Calculated properties

Calculations on Al3P2Sb [No. 44] with GGA-PBE yield a formation energy of -0.43 eV per atom.
With HSE06@PBE, we obtain for Pb2SSe [No. 38] a theoretical E_gap of 1.17 eV. Experiment gives PbS0.5Se0.5 (alloy, Fm-3m) a band gap of 0.33 eV (300 K).
With GGA-PBE, we obtain for Mo6IrAu [Pm-3] (+1% biaxial strain in the (110) plane) (remark: doubtful: the k-mesh, or the interpolation on it, may be too coarse) a shortest Au–X distance (X in the first shell) of 2.817 Å.
Calculations on ScAlN2 [No. 33] with GGA-PBEsol (remark: doubtful) yield an electron band mass of 1.33 mₑ.
With PBE+D3(BJ), we obtain for ScVI6 [No. 162] a density of states within about 0.2 eV of the Fermi energy of 0.767 states/eV per atom, a spin polarization around the Fermi energy of 99.87 % and a maximum atom-resolved spin moment of 1.874 μB.
With GGA-PBEsol, we obtain for HfVCN [R3m] a density of 10.40 g/cm³, an average nearest-neighbor distance ⟨dNN⟩ of 2.136 Å, a cell parameter a of 3.076 Å, a c lattice constant of 14.93 Å and an average V-site bond length (6 nearest neighbors) of 2.120 Å.
Calculations on Pt2NiCu3 [P-3m1] with GGA-PBEsol (remark: doubtful: it includes the strain energy of another functional's geometry) yield a formation energy of -0.03 eV per atom.
With DFT-LDA, we obtain for silver indium oxide (AgInO2) [No. 123] a ⟨vF⟩ of 2.477 10⁵ m/s.
Calculations on Mg5Cd2O7 [I4/mmm] with GGA-PBE yield a density of 4.921 g/cm³, an average nearest-neighbor distance ⟨dNN⟩ of 2.116 Å, a cell parameter a of 3.157 Å, a c lattice constant of 31.03 Å and an average Cd-site bond length (6 nearest neighbors) of 2.273 Å.
With GGA-PBE, we obtain for Pd6Ge2Si [P-62m] a volume of 15.1 Å³ per atom.
With GGA-PBE, we obtain for YSc2N3 [No. 12] (+0.5% biaxial strain in the (001) plane) a cell parameter a of 5.728 Å, a unit-cell parameter b of 9.924 Å, a c lattice constant of 5.685 Å, a density of 4.818 g/cm³, an average nearest-neighbor distance ⟨dNN⟩ of 2.292 Å and a shortest Y–X distance (X in the first shell) of 2.383 Å.
With GGA-PBE, we obtain for Ta2NbCN2 [No. 6] (+1.5% biaxial strain in the (100) plane) a volume of 12.0 Å³ per atom.